[LDA] C₂H₁₈CdN₂O₁₂S₂ (space group P1̄), (001) biaxial strain, ε = +1.6%: calculated minimum direct band gap = 4.854 eV
[r2SCAN] Ca₂Si₃O₈ (space group C2/m): calculated minimum direct band gap = 5.446 eV
[r2SCAN0] CaPb₂O₅ (space group P1̄): calculated minimum direct band gap = 2.533 eV, median optical transition energy = 7.567 eV
[optB88-vdW] hexagonal zinc selenide, under uniaxial strain of -0.75% in the [11̄00] direction: calculated minimum direct band gap = 1.067 eV; vs measured: unstrained ZnSe (wurtzite, P63mc): band gap = 2.8 eV
[DD-PBE0] PbMgPF (space group P4/nmm), on the lattice of BaMgPF: calculated minimum direct band gap = 1.550 eV
[HSE06] TiMnO₄ (space group P2₁/c), (001) biaxial strain, ε = +2%: calculated minimum direct band gap = 2.023 eV, maximum site-projected spin moment = 2.914 Bohr magnetons
[evGW0@r2SCAN] Na₃Ba₃As₂Bi (space group P6̄2m), pressurized to 4.5 GPa: calculated minimum direct band gap = 1.430 eV
[LDA] BaAg₂C₂O₆ (space group P3̄): calculated minimum direct band gap = 2.856 eV
[HSE06] GaBPAs (space group Pmm2): calculated minimum direct band gap = 1.114 eV
[HSE06] InAl7As7P (space group Cm): calculated minimum direct band gap = 2.124 eV
[HSE06] gallium antimonide, (001) biaxial strain, ε = -1.6%: calculated minimum direct band gap = 0.704 eV; vs measured: unstrained GaSb (F-43m): band gap = 0.8 eV (80 K, optical absorption edge)
[PBEsol] Ba₃SrMg₂Si₄O₁₄ (space group Cm), under uniaxial strain of +3% in the [010] direction: calculated minimum direct band gap = 4.496 eV